Simulation summary

Compound  Space group  System  experiment  Method  Remark  Result
alpha-zirconium nitride bromide  -  -  -  r2SCAN+D3(BJ)  without LO-TO splitting  ω_max(Γ) 658 cm^-1
CrB-type scandium monosilicide  -  uniaxial strain ε = -2% along [010]  -  HISS  -  DOS within ~0.2 eV of E_F 0.385 states/eV per atom; mean magnitude of the group velocity on the Fermi surface 5.913 10⁵ m/s; E_strain 5.944 meV per atom; tension-positive uniaxial stress -5.491 GPa
chalcopyrite copper gallium telluride  -  uniaxial strain ε = +0.75% along [001]  -  MACE-MPA-0 (machine-learned potential)  without LO-TO splitting  ω_max(Γ) 192 cm^-1
Sn3GeS2Se6  P3m1  -  -  rVV10  -  modulus of rigidity (Hill average) 15.68 GPa; Young's modulus (Voigt–Reuss–Hill average) 41.05 GPa; C11 94.74 GPa; C12 33.83 GPa; C13 21.11 GPa; C33 32.31 GPa
ordered Sn0.2Ge0.4Si0.4  Cm  -  -  GGA-PBEsol  -  ΔH_f 0.06 eV/atom
CdBiS2Br  C2/m  -  volume 24.94 Å³/atom (293 K, diffraction)  rMS-RPBEl  -  average volume per atom 26.9 Å³ per atom
Fe3CoMn2  P4/mmm  -  -  PBEsol+SOC  doubtful: the average over energy may be far from the value at the Fermi level itself, and can even change the other way  DOS within ~0.2 eV of E_F 1.231 states/eV per atom
silver nitrate  R-3c  sheared by +4.5% between the [0001] and [11-20] axes  unstrained AgNO3 (Pbca): refractive index 1.744 (293 K)  GGA-PBEsol  -  mean electronic dielectric constant ε_∞ 4.081; orientationally averaged refractive index in the long-wavelength limit 2.020